We ran DD-RSH-CAM+SOC on Ge2Pb2SSeTe2 in Pm (remark: doubtful: the cells may differ in a second way, such as a distortion that only some of them made, so their differences needn't come from the stated change) and found that its calculated smallest direct gap is 0.969 eV.

We ran M11 on MgO2Zn in Pmmn and found that its calculated smallest direct gap is 11.24 eV. In experiments on MgO2Zn (alloy, P63mc), the band gap is 4.5 eV (film).

We ran DFT-r2SCAN on Be2N2Sr in I4/mcm (on the lattice of BaBe2N2) and found that its calculated smallest direct gap is 1.335 eV.

We ran r²SCAN+rVV10 on BaO8V2Zr in P-3m1 and found that its calculated smallest direct gap is 3.437 eV.

We ran DD-r²SCANH+SOC on tetragonal LaO4V (at 1.5 GPa) and found that its calculated smallest direct gap is 5.708 eV.

We ran LC-ωPBE on K2LiNaTe2 in P-4m2 and found that its calculated smallest direct gap is 7.731 eV.

We ran B3LYP on AlGaIn3N5 in R3m (+1.5% biaxial strain in the (10-10) plane) and found that its calculated smallest direct gap is 1.403 eV, its energy relative to the unstrained cell is 5.667 meV/atom and its mean in-plane stress, positive in tension is 4.258 GPa.

We ran DFT-r2SCAN on LiSe2Y in R3m and found that its calculated smallest direct gap is 2.786 eV.

When CaZrPbO5 in P-1 (+2.4% uniaxial strain along [100], other dimensions held) is calculated with DFT-PBEsol, the calculated smallest direct gap is 1.508 eV.

We ran B1WC on Cu2GeMgTe4 in I-42m (+4.5% biaxial strain in the (001) plane, other dimensions held) and found that its calculated smallest direct gap is 0.654 eV.

When BiLi2Mg2Sb in P4mm is calculated with SCAN, the calculated smallest direct gap is 0.777 eV.

When GeSe2 in P3121 is calculated with DFT-r2SCAN, the calculated smallest direct gap is 1.573 eV. In experiments on GeSe2 (P21/c), the band gap is 2.74 eV (at an unstated temperature).

We ran optB88-vdW on N in C2221 (at 3 GPa) and found that its calculated smallest direct gap is 6.830 eV. In experiments on N2 (Pa-3), the optical gap is 8.5 eV (film, 6 K, VUV absorption).

We ran SCAN+rVV10 on BaLi2Te2 in I4/mmm and found that its calculated smallest direct gap is 1.648 eV.

When AgHg2ScSe3S in Cm (on the lattice of AgHg2GaSe3S) is calculated with GW (G0W0 from r²SCAN), the calculated smallest direct gap is 1.769 eV.

We ran DFT-HSE06 on ClF2Na3 in P-3m1 and found that its calculated smallest direct gap is 5.363 eV.

We ran DFT-HSE06 on AgPS in Pnma (at 3 GPa) and found that its calculated smallest direct gap is 1.062 eV.

When CCaO3 in R32 is calculated with DD-PBE0, the calculated smallest direct gap is 9.328 eV.

We ran DFT-PBEsol on ClCsK2O in P4/mbm (on the lattice of RbK2OCl) and found that its calculated smallest direct gap is 0.564 eV.

When ScGa4AlP6 in P3m1 is calculated with HISS, the calculated smallest direct gap is 2.924 eV and the hole mass (harmonic mean over directions) is 0.360 m_e.

We ran DFT-PBEsol on Ag2Cl6NaSc in R3 (+1.5% biaxial strain in the (0001) plane, other dimensions held) and found that its calculated smallest direct gap is 2.581 eV.

When As2B4PSb in Pmm2 (+1% biaxial strain in the (100) plane, other dimensions held) is calculated with DFT-r2SCAN, the calculated smallest direct gap is 0.827 eV.

We ran DFT-HSE06 on CaMgSn in F-43m and found that its calculated smallest direct gap is 1.818 eV.

We ran DFT-HSE06 on KS2Sc in P-3m1 and found that its calculated smallest direct gap is 3.421 eV.